Simulation summary

## Na2YScSe2S2 [P2/m]
LDA results
volume: 21 Å³/atom

## TaRu5Si4 [P4/mmm]
SevenNet-0 (machine-learned potential) results
lowest optical phonon at the zone centre (negative if imaginary): 47.65 cm⁻¹

## Ruddlesden–Popper Cs2CdCl4 [I4/mmm]
MN12-SX results
calculated band gap: 4.5 eV
experimental value: Cs2CdCl4 (Ruddlesden-Popper n=1, I4/mmm): optical gap 4.91 eV (nanostructure, 11 nm, diffuse reflectance UV-vis)

## Ca2SbH [P4/nmm]
PET-MAD-S 1.6 (machine-learned potential) results
energy of formation: -1.0 eV/atom